AuInO2 (#194), +1.2% axial strain in the [11-20] direction by DFT-PBEsol (remark: doubtful) -> DOS near EF (about ±0.2 eV) 0.063 states/eV per atom
cupric chloride (#58), -2% (010) biaxial strain by rev-vdW-DF2 -> DOS near EF (about ±0.2 eV) 0.451 states/eV per atom, near-EF spin polarization -9.23 %, largest local magnetic moment (spin contribution) 0.417 Bohr magnetons, strain energy Es 4.030 meV/atom, average of the two in-plane principal stresses (tension taken as positive) -1.223 GPa; vs measured: unstrained CuCl2 (monoclinic layered, C2/m): ordered moment 0.5 μB (for Cu, 2 K, neutron powder diffraction)
NbSnSe2Te2, sheet by DFT-PBE -> DOS near EF (about ±0.2 eV) 0.448 states/eV per atom
InTi2N MAX phase by DFT-PBE (remark: doubtful) -> DOS near EF (about ±0.2 eV) 0.613 states/eV per atom